First-principles data

| Formula | Space group | System | Theory | Calculated Eg^dir [eV] | lab value |
|---|---|---|---|---|---|
| cubic perovskite HfSrO3 | - | - | GW (G₀W₀@LDA) | 6.089 | HfSrO3 (Pnma): band gap 6.1 eV (film, spectroscopic ellipsometry) |
| GeSb2S4 | R3m | - | optB86b-vdW | 0.219 | - |
| HfSSe | P3m1 | [0001], [1-100] shear strain component = +3% | HSE06@PBE | 2.515 | - |
| CdPSe3 | R-3 | +2% biaxial strain parallel to (0001) | rev-vdW-DF2 | 1.082 | - |
| Ge3SSeTe | P3m1 | -1.5% biaxial strain parallel to (11-20) | HSE06@PBE | 0.817 | - |
| AlGaPSb | Pmm2 | - | GGA-PBE | 0.339 | - |
| BaSrHfSnO6 | Pmmm | +1.6% uniaxial strain along [010], other dimensions held | GGA-PBEsol | 3.328 | - |
| AlGaO3 | R3c | at 2.5 GPa | HSE06@PBE | 5.908 | AlGaO3 (alloy, R-3c): band gap 6.45 eV (film, XPS energy-loss onset) |
| CdInGaO4 | R3m | - | GGA-PBE | 0.760 | - |
| Al3GaSb2As2 | R3m | - | PBE0 | 1.202 | - |
| PtTe2 | - | 2D sheet, +4% equibiaxial in-plane strain | GLLB-SC | 0.981 | - |
| HfZrO4 | P-4m2 | +2% uniaxial strain along [110] | HSE06@PBE | 6.175 | - |
| CdI2-type MgI2 | P-3m1 | - | vdW-DF2 | 3.270 | - |
| HfBa2O4 | I4/mmm | at 12 GPa | HSE06@PBE | 5.144 | - |
| ordered Hf0.75Ti0.25O2 | I-42m | - | HSE | 5.272 | - |
| ScLuAl2O6 | I-42m | - | WC | 3.016 | - |
| ideal beta-cristobalite GeO2 | - | - | GW (G₀W₀@LDA) | 6.274 | GeO2 (rutile, P42/mnm): band gap 4.68 eV |
| ordered Ge0.75Si0.25O2 | P2/m | - | SCAN | 2.819 | - |
| SnPbSr2F8 | P4mm | - | HSE06@PBE | 4.262 | - |
| Mg3Zn2O5 | I4/mmm | - | HSEsol | 4.828 | - |
| ordered Sn0.5Si0.5O2 | P21/c | - | PBE0@PBE | 4.381 | - |
| Al3BAs4 | P-43m | - | HSE06@PBE | 1.785 | - |
| Ti3Se2O4 | C2 | +3% biaxial strain parallel to (001) | LDA | 1.282 | - |
| SnMgN2 | R3m | - | HSEsol | 0.665 | SnMgN2 (alloy, Fm-3m): band gap 2.3 eV |